First-principles data

Compound	Space group	System	Theory	Remark	Result	observed
tetragonal intermetallic BaRh2Sn2	I4/mmm, No. 139	-	DFT (PBEsol)	-	atomic volume 23 Å³/atom	-
tetragonal AgAlSiSe4	I-4, No. 82	-	HSE06 hybrid DFT	-	calculated energy gap 2.0 eV	-
hexagonal intermetallic ScRuSn	P-62m, No. 189	(30-32)-oriented surface	r2SCAN meta-GGA	-	specific surface energy 1.4 J/m2	-
HfZrRu2	Fm-3m	-	r2SCAN meta-GGA	-	bulk modulus 201 GPa	-
cubic intermetallic OsIrAl2	Fm-3m, No. 225	-	RPA on RPBE's orbitals, for r²SCAN's lowest face	-	RPA surface energy 2.81 J/m2	-
Zn3N2	Ia-3	-	HSE06 hybrid DFT	-	atomic volume 12 Å³/atom	-
tetragonal intermetallic Cu4Sn	I4/m, No. 87	(121)-oriented surface	RPBE	on (121), next to Cu	activation barrier E_a for dissociating gaseous H2 on the surface, calculated with the RPBE functional 0.705 eV; DFT-RPBE transition state energy for dissociative chemisorption of H2 0.71 eV; final-state energy E_FS for H2 dissociation (adjacent fragments, RPBE) -0.24 eV	-
tetragonal copper iron sulfide Cu3FeS4	I-42m, No. 121	-	HSE06 hybrid DFT	-	density 4.28 g/cm^3; formation energy ΔE_cp relative to the most competing phases 86 meV per atom	Cu3FeS4 (idaite): density = 4.2 g/cm³ (specific gravity)
trigonal calcium gallium selenide CaGa2Se4	P-3m1, No. 164	-	r²SCAN+rVV10	-	density 4.56 g/cm^3; formation energy ΔE_cp relative to the most competing phases 91 meV per atom; atomization energy per atom 3.81 eV per atom	CaGa2Se4 (BaIn2Se4 type, Fddd): density = 4.68 g/cm³ (directly measured density)
monoclinic sodium erbium chloride NaErCl4	P2/c, No. 13	-	r2SCAN meta-GGA	-	high-frequency dielectric constant ε_∞ (r2SCAN) 2.72	-
monoclinic bismuth indium sulfide Bi2In4S9	P21/m, No. 11	-	r²SCAN+rVV10	-	atomic volume 23 Å³/atom	volume = 23.40 Å³/atom (diffraction)
monoclinic Cu2HgGeTeS3	Cm, No. 8	nickel on the copper site (Ni_{Cu})	the study of a defect (r²SCAN, against HSE06's band edges)	-	ΔE_f of the defect at midgap under optimal growth conditions for its formation 0.53 eV	-
tetragonal intermetallic Sr5Ga3	I4/mcm, No. 140	-	r2SCAN meta-GGA	-	atomic volume 35 Å³/atom	-
rhombohedral zirconium tin sulfide Zr4SnS8	R-3m, No. 166	-	r²SCAN+rVV10	-	atomic volume 24 Å³/atom	-
Mn3Co4Si	I4/mmm	(101) surface	r2SCAN meta-GGA	-	specific surface energy 2.7 J/m2	-
orthorhombic K3TaTe2Se2	Pnma, No. 62	-	r²SCAN+rVV10	-	calculated energy gap 2.0 eV	-
hexagonal intermetallic CaHg3	P63/mmc, No. 194	(0001)-oriented surface, sites: 1	RPA, on RPBE's structures	relaxed again to a volume 11% larger than its try's	oxygen adsorption energy in the random phase approximation -0.47 eV	-
monoclinic Ca3Ga2Ge4O14	C2, No. 5	-	r2SCAN meta-GGA	-	atomic volume 12 Å³/atom	-
orthorhombic lanthanum nickel silicide La3Ni4Si4	Immm, No. 71	-	r2SCAN meta-GGA	-	bulk modulus 109 GPa	-
orthorhombic calcium tin oxide Ca2SnO4	Pbam, No. 55	cobalt interstitial (Co_{i})	r2SCAN meta-GGA	with the framework broken	binding energy of a single interstitial Co atom -3.92 eV	-
hexagonal intermetallic PaSc3	P-6m2, No. 187	-	r2SCAN meta-GGA	-	E_f 0.0 eV per atom	-
tetragonal potassium beryllium tin telluride K2BeSnTe4	I-42m, No. 121	(301)-oriented surface	r²SCAN+rVV10	-	specific surface energy 0.4 J/m2	-
Ti5N2	C2/c	-	r²SCAN+rVV10	-	magnetization M 0.0 Bohr magnetons per atom	-
monoclinic intermetallic Mg17AuAl11	Cm, No. 8	-	r2SCAN meta-GGA	-	atomic volume 20 Å³/atom	-
orthorhombic strontium bismuth oxide Sr2Bi2O5	Pnma, No. 62	-	G0W0 with spin-orbit coupling	-	calculated energy gap 3.9 eV	-
orthorhombic LaGaOSe2	Pca21, No. 29	-	QSGW	-	calculated energy gap 3.4 eV	-
monoclinic Cs16Hg7SnI8Br24	Cm, No. 8	-	HSEsol	-	E_f -1.4 eV per atom	-
orthorhombic Sc2TeS2	Immm, No. 71	-	r2SCAN meta-GGA	-	density 3.71 g/cm^3; formation energy ΔE_cp relative to the most competing phases 20 meV per atom; atomization energy per atom 5.17 eV per atom	-
Y5Pb3	P63/mcm	-	r2SCAN meta-GGA	the magnetic order is undecided	magnetization M 0.1 Bohr magnetons per atom	-
GaHf23N12	Pmm2	-	DFT (PBEsol)	-	magnetization M 0.0 Bohr magnetons per atom	-
Ca2MnWO6	P21/c	-	r²SCAN+U	-	atomic volume 12 Å³/atom	-
orthorhombic lead indium sulfide PbIn2S4	Pnma, No. 62	-	r²SCAN+rVV10	-	atomic volume 22 Å³/atom	volume = 22.13 Å³/atom (diffraction)